## Zr3O (space group Pmma)
r2SCAN results
volume: 17.8 Å³ per atom
measured: Zr3O (R-3c): volume 17.83 Å³/atom (diffraction)

## ThIn (space group Cmcm)
r2SCAN results
volume: 30.3 Å³ per atom
measured: ThIn (Pbcm): volume 29.22 Å³/atom (diffraction)

## Mn3Fe (space group P-3m1, trigonal)
PBE results
density: 8.26 g/cm³
energy above competing phases: 67 meV/atom
cohesive energy: 4.10 eV/atom
states at Fermi level: 1.35 per eV per atom

## Zr5FePt3 (space group P63/mcm)
r2SCAN results
volume: 18.7 Å³ per atom

## Na(BF4)Ne (space group Pc, monoclinic)
r2SCAN results
volume: 14.7 Å³ per atom

## europium diselenide (EuSe2) (space group I4/mcm, tetragonal)
PBE results
volume: 26.1 Å³ per atom

## LuY2Pt2 (space group P4/mbm)
r2SCAN results
calculated band gap: 0.00 eV

## antimony selenobromide (SbSeBr) (space group Pnma, orthorhombic)
r2SCAN+rVV10 results
calculated least direct gap: 1.76 eV

## CaC3Cl2 (space group P-3m1, trigonal)
r2SCAN+rVV10 results
density: 2.16 g/cm³
energy above competing phases: 31 meV/atom
cohesive energy: 6.03 eV/atom
states at Fermi level: 0.00 per eV per atom

## TiMoC2 (space group I4_1/amd, tetragonal)
r2SCAN results
volume: 10.2 Å³ per atom

## Li3CuF6 (space group R-3, rhombohedral)
r2SCAN results
net moment: 0.00 μB per atom

## yttrium nickelate (YNiO3) (space group P2_1/c, monoclinic)
HSE06 results
calculated band gap: 1.74 eV

## MnWI5 (space group Cmme, orthorhombic)
r2SCAN+U results
calculated band gap: 3.00 eV

## potassium pentafluoromanganate(III) (K2MnF5) (space group P4/mmm, tetragonal)
r2SCAN+U+rVV10 results
volume: 16.6 Å³ per atom

## TlTaF6 (space group Fm-3m, cubic)
r2SCAN0 results
energy of formation: -3.26 eV per atom

## V2O5 (space group C2/m), no spin
r2SCAN+rVV10 results
volume: 13.2 Å³ per atom
measured: V2O5 (C2/m): volume 12.42 Å³/atom (diffraction)

## MgTaB4 (space group P6/mmm)
PBE results
energy of formation: -0.46 eV per atom

## La2PdSe4 (space group I4/mmm)
r2SCAN+rVV10 results
net moment: 0.00 μB per atom

## α-samarium metaborate
PBE0 results
energy of formation: -2.88 eV per atom

## lithium bifluoride (LiHF2) (space group R-3m, rhombohedral)
PBE results
net moment: 0.00 μB per atom

## Ni2ZnGeSi (space group P3m1, trigonal)
r2SCAN results
bulk modulus: 151 GPa

## CdIn2SnSe4 (space group I-42m)
r2SCAN+rVV10 results
energy of formation: -0.46 eV per atom

## RbSc2NTe2 (space group P4/mmm, tetragonal)
r2SCAN+rVV10 results
density: 4.73 g/cm³
energy above competing phases: 183 meV/atom
cohesive energy: 4.73 eV/atom

## Cs2Ba2Cu3F12 (space group C2/m, monoclinic)
PBE results
net moment: 0.16 μB per atom

## V3Re3BeSi2 (space group P-62m, hexagonal)
r2SCAN results
shear modulus: 140.6 GPa
Young's modulus: 358 GPa

## CoZn2Al2 (space group I4/mmm, tetragonal)
r2SCAN results
energy of formation: -0.16 eV per atom

## potassium phosphide (K3P) (space group P6_3/mmc, hexagonal)
r2SCAN results
volume: 35.0 Å³ per atom

## NiPt3S4 (space group P4_2/m, tetragonal)
r2SCAN results
shear modulus: 52 GPa
Young's modulus: 140 GPa

## CuMoO4 (space group P42/m)
r2SCAN results
density: 2.71 g/cm³
energy above competing phases: 70 meV/atom
cohesive energy: 5.06 eV/atom

## BaSrHf2O6 (space group I-42m)
G0W0@r2SCAN (with r2SCAN's spin-orbit coupling added) results
calculated least direct gap by G0W0 with spin-orbit coupling: 6.04 eV
calculated excess of the least direct gap over the band gap by G0W0 with spin-orbit coupling: 0.03 eV

## CsSrLuCl6 (space group R3, rhombohedral)
PBE results
net moment: 0.00 μB per atom

## Os2OCl8 (space group P-1, triclinic)
HSE06+D3 results
largest atomic moment: 1.02 μB
magnetisation: 0.00 T
lead of parallel spins over the best other order: -270 meV per magnetic atom